We ran MACE-MPA-0 (machine-learned potential) on ordered In0.5Ga0.5N [P-4m2] and found that its volume is 13.7 Å³/atom. Measurements on MnO (Fm-3m) find a volume of 10.96 Å³/atom (diffraction). When MnO [R-3m] is calculated with LDA, the volume is 10.0 Å³/atom. We ran GFN1-xTB (tight binding) on famatinite Ga0.75Al0.25As ((100) biaxial strain, ε = +1.5%) and found that its volume is 23.8 Å³/atom. When Fe2PtNi [Pmmm] is calculated with EAM (force field), the volume is 11.8 Å³/atom.